Calculated properties

| Compound | Symmetry | System | Functional | Remark | Result | expt. |
|---|---|---|---|---|---|---|
| ordered Al0.5Ga0.5N | P3m1 | - | DFT-r2SCAN | - | elastic stiffness c33 402.9 GPa; elastic stiffness c44 107.2 GPa; isotropic Poisson ratio (VRH) 0.251; empirical Vickers hardness estimate 18.50 GPa; longitudinal wave velocity of the polycrystalline aggregate 8.807 km s⁻¹; S-wave velocity of the polycrystalline material 5.082 km s⁻¹ | - |
| Fe5Sc4Zr | P4/mmm | - | MACE-MPA-0 (machine-learned potential) | - | B_0 118 GPa | - |
| HgSe2Te2Zn3 | Amm2 | - | PET-OMat-S (machine-learned potential) | - | G_H 19.93 GPa; Young's modulus E in the Hill approximation 52.05 GPa; isotropic Poisson ratio (VRH) 0.306; longitudinal wave velocity of the polycrystalline aggregate 3.463 km s⁻¹; S-wave velocity of the polycrystalline material 1.831 km s⁻¹; Debye temperature from elastic constants 200.0 K | - |
| CuAlF4 | P-43m | at 4 GPa | SCAN | - | calculated band-gap energy 0.85 eV | - |
| AsBi2Te | R-3m | - | DFT (LDA) | doubtful | average DOS within approximately ±0.2 eV of the Fermi level 0.601 states/eV per atom; average band velocity magnitude at E_F 9.566 10⁵ m/s | - |
| AuOsSc2 | P4/mmm | - | DFT-PBEsol | - | average volume per atom 17.5 Å3/atom | - |
| GeNiV | P-6m2 | - | DFT-PBEsol | - | average DOS within approximately ±0.2 eV of the Fermi level 1.052 states/eV per atom; average band velocity magnitude at E_F 1.848 10⁵ m/s; relative energy vs. the Pnma polymorph 73.80 meV atom⁻¹ | - |
| bcc cobalt metal | - | - | DFT-HSE06 | - | average DOS within approximately ±0.2 eV of the Fermi level 0.562 states/eV per atom; spin polarisation near the Fermi level -61.16 %; largest local magnetic moment (spin contribution) 2.154 μ_B | Co (Im-3m): ordered moment 1.7 μB (film, for Co) |
| Al3GaMg2O8 | R-3m | - | r2SCAN0 | - | calculated lowest direct bandgap 7.887 eV | - |
| CePd2In | Fm-3m | - | DFT-PBEsol | - | average volume per atom 19.7 Å3/atom | CePd2In (P63/mmc): volume 21.32 Å³/atom (diffraction) |
| NbMo3Se6Te2 | P3m1 | - | DFT (LDA) | - | calculated band-gap energy 0.00 eV | - |
| Pb4Se3Sn2Te3 | C2/m | - | PET-OMat-S (machine-learned potential) | - | average volume per atom 31.9 Å3/atom | - |
| ordered Sn0.45Ge0.15Si0.4 | C2 | - | PET-MAD-S 1.6+D3(BJ) (machine-learned potential) | - | average volume per atom 26.5 Å3/atom | - |
| MnPd5 | Amm2 | +1.5% uniaxial deformation along [100], cell otherwise fixed | DFT-PBEsol | - | average nearest-neighbor distance 2.720 Å; shortest Pd–neighbor distance in the first coordination shell 2.715 Å; longest Pd bond length in the first coordination shell 2.768 Å | - |
| Hf2CrNi | P4/mmm | - | r2SCAN+rVV10 | - | magnetic moment per atom 0.39 μB/atom | - |
| N6S2TeTi6 | P-31m | - | PET-MAD-S 1.6 (machine-learned potential) | - | G_H 77.46 GPa; Young's modulus E in the Hill approximation 201.3 GPa; elastic stiffness c11 275.8 GPa; elastic stiffness c12 148.6 GPa; elastic stiffness c13 93.53 GPa; elastic stiffness c33 286.2 GPa | - |